First-principles data

Task: estimate the PET-OMAD-S (machine-learned potential) result for Pb5C3Ge2 [R3m].
Answer: isotropic shear modulus μ (Hill approximation) 17.49 GPa, Hill Young's modulus EH 47.51 GPa, c11 80.45 GPa, c12 39.46 GPa, c13 41.12 GPa and c33 102.0 GPa

Task: estimate the rigid-ion Morse (force field) result for ordered Sn0.75Ge0.25O2 [Cmmm].
Answer: isotropic shear modulus μ (Hill approximation) 127.5 GPa, Hill Young's modulus EH 322.6 GPa, Poisson's ratio νH in the Hill approximation 0.265, isotropic aggregate VP 7.645 km s⁻¹, speed of sound (shear waves, polycrystal) 4.321 km s⁻¹ and Debye characteristic temperature from elastic data 637.9 K

Q: What does PBEsol give for ZrSn3Se8 [R-3m]?
A: The isotropic shear modulus μ (Hill approximation) is 16.62 GPa, the Hill Young's modulus EH is 42.48 GPa, the c11 is 56.40 GPa, the c12 is 20.12 GPa, the c13 is 19.21 GPa and the c33 is 57.19 GPa.

Task: estimate the PET-OMat-S (machine-learned potential) result for Co2CuAg [P3m1].
Answer: isotropic shear modulus μ (Hill approximation) 52.71 GPa, Hill Young's modulus EH 140.6 GPa, c11 239.4 GPa, c12 123.5 GPa, c13 81.72 GPa and c33 225.9 GPa

Q: What does PET-OMat-S (machine-learned potential) give for HfSnS4 [Pc]?
A: The isotropic shear modulus μ (Hill approximation) is 36.30 GPa, the Hill Young's modulus EH is 94.52 GPa, the Poisson's ratio νH in the Hill approximation is 0.302, the isotropic aggregate VP is 4.740 km s⁻¹, the speed of sound (shear waves, polycrystal) is 2.526 km s⁻¹ and the Debye characteristic temperature from elastic data is 306.0 K.

Task: estimate the MACE-MPA-0 (machine-learned potential) result for MgZn2O3 [P3m1].
Answer: isotropic shear modulus μ (Hill approximation) 42.31 GPa, Hill Young's modulus EH 114.3 GPa, c11 193.2 GPa, c12 108.5 GPa, c13 91.23 GPa and c33 183.3 GPa

Task: estimate the PET-OMat-S (machine-learned potential) result for W3Co3Ge2Si [P-62m].
Answer: isotropic shear modulus μ (Hill approximation) 108.3 GPa, Hill Young's modulus EH 281.7 GPa, c11 369.0 GPa, c12 147.0 GPa, c13 185.3 GPa and c33 345.6 GPa

Task: estimate the r²SCAN result for AgTlSe [Pnma].
Answer: isotropic shear modulus μ (Hill approximation) 13.17 GPa, Hill Young's modulus EH 36.00 GPa, Poisson's ratio νH in the Hill approximation 0.367, isotropic aggregate VP 2.677 km s⁻¹ and speed of sound (shear waves, polycrystal) 1.227 km s⁻¹

Task: estimate the PET-MAD-S 1.6 (machine-learned potential) result for AlInN2 [P4/mmm] (on the lattice of ScInN2).
Answer: isotropic shear modulus μ (Hill approximation) 84.65 GPa, Hill Young's modulus EH 207.8 GPa, c11 310.6 GPa, c12 -30.13 GPa, c13 105.9 GPa and c33 160.4 GPa

Measurements on BAs (cubic, F-43m) find a Young's modulus of 388 GPa (single crystal). Measurements on BAs (zincblende, F-43m) find a shear modulus of 128 GPa (single crystal, averaged).
Q: What does GFN1-xTB (tight binding) give for wurtzite boron arsenide?
A: The isotropic shear modulus μ (Hill approximation) is 132.5 GPa, the Hill Young's modulus EH is 309.7 GPa, the c11 is 349.4 GPa, the c12 is 73.33 GPa and the c13 is 38.22 GPa.

Q: What does PET-OMAD-S (machine-learned potential) give for SnGe4SSe4 [C2/m]?
A: The isotropic shear modulus μ (Hill approximation) is 30.34 GPa, the Hill Young's modulus EH is 77.59 GPa, the Poisson's ratio νH in the Hill approximation is 0.279, the isotropic aggregate VP is 4.151 km s⁻¹, the speed of sound (shear waves, polycrystal) is 2.299 km s⁻¹ and the Debye characteristic temperature from elastic data is 272.5 K.

Q: What does MACE-MPA-0 (machine-learned potential) give for Mg4HfSiO8 [C2/m]?
A: The isotropic shear modulus μ (Hill approximation) is 75.60 GPa, the Hill Young's modulus EH is 193.4 GPa, the Poisson's ratio νH in the Hill approximation is 0.279, the isotropic aggregate VP is 7.289 km s⁻¹, the speed of sound (shear waves, polycrystal) is 4.035 km s⁻¹ and the Debye characteristic temperature from elastic data is 601.2 K.

Q: What does PBEsol give for Y2PF3 [Cmmm]?
A: The isotropic shear modulus μ (Hill approximation) is 24.50 GPa, the Hill Young's modulus EH is 65.49 GPa, the Poisson's ratio νH in the Hill approximation is 0.337, the isotropic aggregate VP is 5.617 km s⁻¹ and the speed of sound (shear waves, polycrystal) is 2.788 km s⁻¹.

Task: estimate the PBE result for ordered Sn0.1Si0.9 [I-4m2].
Answer: isotropic shear modulus μ (Hill approximation) 55.24 GPa, Hill Young's modulus EH 135.0 GPa, c11 162.2 GPa, c12 28.05 GPa and c13 52.23 GPa

Q: What does PET-OMat-S (machine-learned potential) give for TiGe3 [Pm-3n]?
A: The isotropic shear modulus μ (Hill approximation) is 14.08 GPa, the Hill Young's modulus EH is 40.12 GPa, the c11 is 156.4 GPa, the c12 is 55.86 GPa, the c44 is 3.68 GPa and the Poisson's ratio νH in the Hill approximation is 0.425.

Q: What does SevenNet-0 (machine-learned potential) give for PtRhCu2 [C2/m]?
A: The isotropic shear modulus μ (Hill approximation) is 56.01 GPa, the Hill Young's modulus EH is 153.7 GPa, the Poisson's ratio νH in the Hill approximation is 0.372, the isotropic aggregate VP is 4.613 km s⁻¹, the speed of sound (shear waves, polycrystal) is 2.082 km s⁻¹ and the Debye characteristic temperature from elastic data is 292.4 K.

Task: estimate the PET-MAD-S 1.6 (machine-learned potential) result for CdPbSSe [R3m].
Answer: isotropic shear modulus μ (Hill approximation) 23.40 GPa, Hill Young's modulus EH 62.29 GPa, c11 89.43 GPa, c12 48.07 GPa, c13 46.52 GPa and c33 91.44 GPa

Task: estimate the MACE-MPA-0 (machine-learned potential) result for Au3NiSn4 [Pmma].
Answer: isotropic shear modulus μ (Hill approximation) 21.10 GPa, Hill Young's modulus EH 58.17 GPa, Poisson's ratio νH in the Hill approximation 0.379, isotropic aggregate VP 3.211 km s⁻¹, speed of sound (shear waves, polycrystal) 1.419 km s⁻¹ and Debye characteristic temperature from elastic data 169.5 K

Task: estimate the LDA result for BiI3 [P-31m].
Answer: isotropic shear modulus μ (Hill approximation) 6.44 GPa, Hill Young's modulus EH 16.47 GPa, c11 26.41 GPa, c12 9.25 GPa and c13 6.04 GPa

Task: estimate the PET-OMat-S (machine-learned potential) result for TaNbCo6Al4 [Pmm2].
Answer: isotropic shear modulus μ (Hill approximation) 73.38 GPa and Hill Young's modulus EH 191.8 GPa

Task: estimate the PET-OMat-S (machine-learned potential) result for TiSi2C3 [P3m1].
Answer: isotropic shear modulus μ (Hill approximation) 74.27 GPa, Hill Young's modulus EH 196.3 GPa, c11 367.1 GPa, c12 97.16 GPa, c13 82.97 GPa and c33 392.5 GPa

As measured, GaAs (F-43m) has a shear modulus of 48.7 GPa and a Young's modulus of 119 GPa (single crystal).
Q: What does PET-MAD-S 1.6 (machine-learned potential) give for 2H-gallium(III) arsenide?
A: The isotropic shear modulus μ (Hill approximation) is 40.30 GPa, the Hill Young's modulus EH is 99.80 GPa, the c11 is 122.6 GPa, the c12 is 41.01 GPa, the c13 is 25.58 GPa and the c33 is 142.4 GPa.

Task: estimate the PET-MAD-S 1.6 (machine-learned potential) result for Ta2Nb2WC5 [R-3m].
Answer: isotropic shear modulus μ (Hill approximation) 136.0 GPa, Hill Young's modulus EH 346.4 GPa, c11 428.4 GPa, c12 145.9 GPa, c13 191.5 GPa and c33 378.5 GPa

Task: estimate the PET-OMat-S (machine-learned potential) result for Sc5In2N7 [C2/m].
Answer: isotropic shear modulus μ (Hill approximation) 118.5 GPa, Hill Young's modulus EH 292.2 GPa, Poisson's ratio νH in the Hill approximation 0.233, isotropic aggregate VP 7.879 km s⁻¹, speed of sound (shear waves, polycrystal) 4.650 km s⁻¹ and Debye characteristic temperature from elastic data 670.9 K

Q: What does SevenNet-0 (machine-learned potential) give for CoPtGeSi [Pmn21]?
A: The isotropic shear modulus μ (Hill approximation) is 33.05 GPa, the Hill Young's modulus EH is 92.25 GPa, the Poisson's ratio νH in the Hill approximation is 0.396, the isotropic aggregate VP is 4.302 km s⁻¹, the speed of sound (shear waves, polycrystal) is 1.787 km s⁻¹ and the Debye characteristic temperature from elastic data is 248.4 K.

Task: estimate the SevenNet-0+D3(BJ) (machine-learned potential) result for In3Se2S [Cm].
Answer: isotropic shear modulus μ (Hill approximation) 13.27 GPa and Hill Young's modulus EH 35.30 GPa

Q: What does PET-OMat-S (machine-learned potential) give for CrWMoC2 [R3m]?
A: The isotropic shear modulus μ (Hill approximation) is 78.26 GPa, the Hill Young's modulus EH is 214.4 GPa, the c11 is 407.2 GPa, the c12 is 189.4 GPa, the c13 is 219.6 GPa and the c33 is 402.8 GPa.

Task: estimate the LDA result for indium(I) chloride (InCl) [Cmcm].
Answer: isotropic shear modulus μ (Hill approximation) 10.44 GPa and Hill Young's modulus EH 27.83 GPa

Q: What does SevenNet-0+D3(BJ) (machine-learned potential) give for LuGaAl2O6 [C2/m]?
A: The isotropic shear modulus μ (Hill approximation) is 76.31 GPa, the Hill Young's modulus EH is 196.1 GPa, the Poisson's ratio νH in the Hill approximation is 0.285, the isotropic aggregate VP is 6.654 km s⁻¹, the speed of sound (shear waves, polycrystal) is 3.650 km s⁻¹ and the Debye characteristic temperature from elastic data is 537.7 K.

Q: What does PET-OMat-S (machine-learned potential) give for Pt3CoAl4 [R3]?
A: The isotropic shear modulus μ (Hill approximation) is 74.70 GPa, the Hill Young's modulus EH is 196.2 GPa, the c11 is 281.0 GPa, the c12 is 129.9 GPa, the c13 is 122.1 GPa and the c33 is 268.3 GPa.

Experiment gives Fe (Im-3m) a shear modulus of 81 GPa (bcc), a Young's modulus of 197 GPa (bcc), a C11 of 237 GPa (α, single crystal), a C12 of 134.7 GPa (bcc, single crystal, 298 K), a C44 of 116 GPa (α (ferrite), single crystal) and a Poisson's ratio of 0.2888 (single crystal, resonant ultrasound at room temperature).
Q: What does MACE-MPA-0 (machine-learned potential) give for bcc Fe [Im-3m]?
A: The isotropic shear modulus μ (Hill approximation) is 98.89 GPa, the Hill Young's modulus EH is 255.5 GPa, the c11 is 292.3 GPa, the c12 is 160.6 GPa, the c44 is 129.8 GPa and the Poisson's ratio νH in the Hill approximation is 0.292.

Q: What does GFN1-xTB (tight binding) give for Al2PAs [P-4m2] (on the lattice of Ga2PAs)?
A: The isotropic shear modulus μ (Hill approximation) is 29.67 GPa, the Hill Young's modulus EH is 73.12 GPa, the c11 is 90.42 GPa, the c12 is 16.11 GPa, the c13 is 30.46 GPa and the c33 is 74.58 GPa.